First-principles data

crystal & symmetry & theory & remark & result & observed \\
\hline
ThMnGeO & P4/nmm & r2SCAN+rVV10 & - & largest atomic moment 3.72 μB; magnetisation 0.00 T; size of the spin polarisation at Fermi level 0.0 %; lead of parallel spins over the best other order -296 meV per magnetic atom & - \\
tetragonal Cl7 K3 Mn2 & #139 & r2SCAN+U & - & largest atomic moment 4.43 μB; magnetisation 0.00 T; lead of parallel spins over the best other order -37 meV per magnetic atom & - \\
trigonal Ga1 Mn6 Ni1 Sn1 & #156 & r2SCAN & - & largest atomic moment 3.82 μB; magnetisation 0.00 T; size of the spin polarisation at Fermi level 0.0 %; lead of parallel spins over the best other order -157.2 meV per magnetic atom & - \\
CeNiP & P63/mmc & r2SCAN & - & largest atomic moment 0.88 μB; magnetisation 0.22 T; size of the spin polarisation at Fermi level 65 %; lead of parallel spins over the best other order 9 meV per magnetic atom & - \\
Cs2Mn3Te4 & Ibam & r2SCAN & - & largest atomic moment 4.35 μB; magnetisation 0.00 T; lead of parallel spins over the best other order -189 meV per magnetic atom & - \\
MnNiAs & F-43m & r2SCAN & - & largest atomic moment 3.74 μB; magnetisation 1.06 T; size of the spin polarisation at Fermi level 81 %; lead of parallel spins over the best other order 189 meV per magnetic atom & - \\
Mn2NiSn & F-43m & r2SCAN & - & largest atomic moment 3.85 μB; magnetisation 0.06 T; size of the spin polarisation at Fermi level 4 %; lead of parallel spins over the best other order -234 meV per magnetic atom & Mn2NiSn (alloy, Fm-3m): saturation moment per atom 0.7 μB (3 K, SQUID M(H) extrapolated from 7 T to zero field) \\
tetragonal Co2 Mn1 Se3 & #119 & r2SCAN & - & largest atomic moment 4.19 μB; magnetisation 0.00 T; lead of parallel spins over the best other order -178 meV per magnetic atom & - \\
tetragonal Be4 Co3 S7 & #119 & r2SCAN & - & largest atomic moment 2.14 μB; magnetisation 0.00 T; lead of parallel spins over the best other order -197 meV per magnetic atom & - \\
cubic Be1 Fe2 Ti1 & #225 & r2SCAN & the magnetic order is undecided & largest atomic moment 1.54 μB; magnetisation 0.52 T; size of the spin polarisation at Fermi level 81 % & - \\
tetragonal Mn1 Ni1 Zn1 & #123 & r2SCAN & - & largest atomic moment 3.82 μB; magnetisation 0.00 T; size of the spin polarisation at Fermi level 0.0 %; lead of parallel spins over the best other order -5 meV per magnetic atom & - \\
trigonal As2 Fe1 Mn1 Sr1 & #164 & r2SCAN & - & largest atomic moment 3.85 μB; magnetisation 0.00 T; lead of parallel spins over the best other order -242 meV per magnetic atom & - \\
tetragonal Co1 K1 O2 & #129 & r2SCAN & - & largest atomic moment 2.59 μB; magnetisation 0.00 T & - \\
Y2Mn2GaSi & P4mm & PBE & - & largest atomic moment 2.88 μB; magnetisation 0.00 T; size of the spin polarisation at Fermi level 0.0 %; lead of parallel spins over the best other order -11 meV per magnetic atom & - \\
tetragonal spinel CuMn$_{2}$O$_{4}$ & - & r2SCAN & - & largest atomic moment 2.98 μB; magnetisation 0.00 T; size of the spin polarisation at Fermi level 0.0 %; lead of parallel spins over the best other order -8 meV per magnetic atom & - \\
MnO & P42/mnm & r2SCAN+U & - & largest atomic moment 3.99 μB; magnetisation 0.00 T; lead of parallel spins over the best other order -126 meV per magnetic atom & MnO (Fm-3m): ordered moment 4.79 μB (for Mn) \\
T-phase BiFeO$_{3}$ & - & r2SCAN+U & - & largest atomic moment 3.73 μB; magnetisation 0.00 T; lead of parallel spins over the best other order -139 meV per magnetic atom & BiFeO3 (R3c): ordered moment 3.75 μB (for Fe), saturation magnetisation 0.0146 T (nanostructure, 300 K, weak ferromagnetism, nanocrystalline film, from hysteresis loop) \\
tetragonal B2 Fe2 Y1 & #139 & r2SCAN & the magnetic order is undecided & largest atomic moment 1.71 μB; magnetisation 0.58 T; size of the spin polarisation at Fermi level 5 %; lead of parallel spins over the best other order 0.0 meV per magnetic atom & - \\
rhombohedral Cr3 O6 W1 & #148 & r2SCAN+U & - & largest atomic moment 2.60 μB; magnetisation 1.34 T & - \\
α-Cr$_{2}$O$_{3}$ & - & r2SCAN+U & - & largest atomic moment 2.40 μB; magnetisation 0.00 T; lead of parallel spins over the best other order -46.1 meV per magnetic atom & ordered moment 2.8 μB (corundum, for Cr, neutron diffraction) \\
tetragonal Mn1 O1 Si1 Th1 & #129 & r2SCAN & - & largest atomic moment 3.55 μB; magnetisation 0.00 T; size of the spin polarisation at Fermi level 0.0 %; lead of parallel spins over the best other order -247 meV per magnetic atom & - \\
MnCoB & P4/mbm & r2SCAN & - & largest atomic moment 3.04 μB; magnetisation 1.85 T; size of the spin polarisation at Fermi level 19 %; lead of parallel spins over the best other order 8 meV per magnetic atom & - \\
SrMnO3 & Pm-3m & r2SCAN+rVV10 & - & largest atomic moment 2.37 μB; magnetisation 0.00 T; lead of parallel spins over the best other order -112 meV per magnetic atom & ordered moment 2.6 μB (cubic perovskite, for Mn) \\
cubic Mn1 P1 & #225 & r2SCAN & - & largest atomic moment 3.77 μB; lead of parallel spins over the best other order 5.1 meV per magnetic atom & Mn1 P1 (Pnma): ordered moment 1.3 μB (for Mn) \\
tetragonal B1 Co1 Fe1 & #127 & r2SCAN & - & largest atomic moment 2.47 μB; magnetisation 1.64 T; size of the spin polarisation at Fermi level 70 %; lead of parallel spins over the best other order 117 meV per magnetic atom & - \\
hexagonal Bi1 Mn2 P1 & #194 & r2SCAN & - & largest atomic moment 3.73 μB; magnetisation 0.00 T; size of the spin polarisation at Fermi level 0.0 %; lead of parallel spins over the best other order -94 meV per magnetic atom & - \\
B20 MnSi & P213 & r2SCAN & - & largest atomic moment 2.19 μB; magnetisation 1.00 T; size of the spin polarisation at Fermi level 67 %; lead of parallel spins over the best other order 59 meV per magnetic atom & ordered moment 0.4 μB (cubic B20, for Mn, 0 K), saturation magnetisation 0.188 T (field-induced saturation, low temperature) \\
tetragonal Cl6 Cr2 Mn1 & #131 & r2SCAN+U & the magnetic order is undecided & largest atomic moment 4.42 μB; magnetisation 0.13 T; lead of parallel spins over the best other order -3 meV per magnetic atom & - \\
CrVO3 & R3c & r2SCAN+U & the magnetic order is undecided & largest atomic moment 2.39 μB; magnetisation 0.00 T; lead of parallel spins over the best other order -29 meV per magnetic atom & - \\
Mn2BeAl & Fm-3m & r2SCAN & - & largest atomic moment 3.22 μB; magnetisation 1.49 T; size of the spin polarisation at Fermi level 10 %; lead of parallel spins over the best other order 26 meV per magnetic atom & - \\
tetragonal Fe6 Mn1 N2 Pt1 & #139 & r2SCAN & - & largest atomic moment 3.12 μB; magnetisation 2.11 T; size of the spin polarisation at Fermi level 65 %; lead of parallel spins over the best other order 20 meV per magnetic atom & - \\
NiFeN & P4/mmm & r2SCAN & - & largest atomic moment 2.65 μB; magnetisation 1.15 T; size of the spin polarisation at Fermi level 24 % & - \\